* L12 PdCu3: MEAM (force field) mean atomic volume 12.0 A^3/atom; vs experiment: volume 12.56 Å³/atom (diffraction)
* antifluorite Rb2S, biaxially strained by +2.4% in the (110) plane: PET-OMat-S (machine-learned potential) mean atomic volume 41.2 A^3/atom; vs experiment: unstrained Rb2S (Fm-3m): volume 37.31 Å³/atom (diffraction)
* tetragonal GaYN2 (I-42d): PET-OMAD-S (machine-learned potential) mean atomic volume 13.1 A^3/atom
* tetragonal Hg2TeS (P-4m2): DFT (r2SCAN) mean atomic volume 30.7 A^3/atom
* rock-salt KCl (Fm-3m): PBE+D4 mean atomic volume 31.7 A^3/atom; vs experiment: volume 30.94 Å³/atom (diffraction)
* cubic Mo (Im-3m), biaxially strained by -1.6% in the (001) plane: spline MEAM (force field) mean atomic volume 15.6 A^3/atom; vs experiment: unstrained Mo (Im-3m): volume 15.57 Å³/atom (diffraction)
* C54 TiSi2, uniaxial strain ε = -0.75% along [010]: DFT (PBE) mean atomic volume 14.1 A^3/atom; vs experiment: unstrained TiSi2 (Fddd): volume 14.14 Å³/atom (diffraction)
* D022 Al3Ti (I4/mmm), P = 3 GPa: DFT (r2SCAN) mean atomic volume 15.3 A^3/atom
* α-WB (I41/amd): DFT (PBE) mean atomic volume 10.5 A^3/atom; vs experiment: volume 10.27 Å³/atom (diffraction)
* cubic ZrB: MACE-MPA-0 (machine-learned potential) mean atomic volume 14.9 A^3/atom
* B1 SiC: DFT (PBEsol) mean atomic volume 8.2 A^3/atom; vs experiment: SiC (R3m): volume 10.35 Å³/atom (diffraction)
* hexagonal Nb2TiC (P63/mmc): DFT (LDA) mean atomic volume 14.6 A^3/atom